At the r2SCAN level, Cd16MnSi15N32 in P1 (remark: the magnetic order is undecided) shows a largest site-resolved magnetic moment of 2.34 μ_B, a magnetisation μ_0M of 0.05 T and a FM stabilisation energy against the most favourable competing order of 0.0 meV per magnetic atom.
According to r2SCAN, CaPr2Ta2N6 in I4/mmm has an atomic volume of 14.6 A^3/atom.
According to the study of a defect (r²SCAN+rVV10, against HSE06's band edges), Cl_{i} in CdMg2Se3 in Cc has a defect formation energy for a midgap Fermi level, minimized over the allowed atomic chemical potentials of 2.06 eV and a formation energy of the interstitial with the Fermi level at midgap, referenced to the pure element of 0.16 eV.
Experimentally, V2Ni2SrO8 (I41cd) has a volume of 11.84 Å³/atom (diffraction). According to r²SCAN+U, V2Ni2SrO8 in I41cd has an atomic volume of 11.9 A^3/atom.
According to r2SCAN, ilmenite magnesium metastannate has a ρ of 5.62 g/cc, an energy above the lowest-energy combination of other phases of 9 meV atom⁻¹ and a cohesive energy E_c of 5.01 eV per atom.
At the r2SCAN level, Al6Co5 in Immm shows a ρ of 5.65 g/cc, an energy above the lowest-energy combination of other phases of 47 meV atom⁻¹, a cohesive energy E_c of 4.57 eV per atom and a density of states at the Fermi level of 0.31 per eV per atom.
According to HSE06, Bi2LuO4Br in P4/mmm has a theoretical energy band gap of 2.38 eV.
At the a hybrid's calculation of manganese's light (HSE06 ΔSCF on r²SCAN+U's structure, scaled to measurement) level, double perovskite CaBa2TeO6 shows a photon energy of Mn(II) emission of 2.354 eV.
According to r2SCAN, Os3MnSc2 in P63/mmc has a magnetization M of 0.00 μB/atom.
According to r²SCAN+rVV10, Al2GeI8 in C2/m has a shallow-donor binding energy in the hydrogenic effective-mass approximation of 214.91 meV, an effective donor Bohr radius a_D of 4.7 Å and a total (electronic + ionic) dielectric constant ε_0 for screening of a point charge of 7.7.
When Al3Mn (phase not stated) is measured, the density is 3.896 g/cm³ (X-ray). According to r2SCAN, Al3Mn in I4/mmm has a ρ of 3.90 g/cc, an energy above the lowest-energy combination of other phases of 6 meV atom⁻¹ and a density of states at the Fermi level of 0.41 per eV per atom.
According to r²SCAN+rVV10, MgK4Br6 in R-3c has a theoretical energy band gap of 4.80 eV.
At the r2SCAN level, kappa-phase W4Hf9B shows a theoretical energy band gap of 0.00 eV.
According to r²SCAN+rVV10, YIrCu in Imma has a G of 58 GPa and a Young's modulus (Y) of 154 GPa.
According to r2SCAN, Pt2ErSi(110) surface in Pnma has a vacuum work function of 4.25 eV.
At the r²SCAN+rVV10 level, CdAsP(010) surface in I212121 (remark: from the mean of two faces 0.3 eV apart; about 1.2 eV less on a face of like energy) shows a CBM depth below vacuum (semi-local functional) of 4.72 eV and a semilocal ionisation potential IP = E_vac − E_V of 5.57 eV.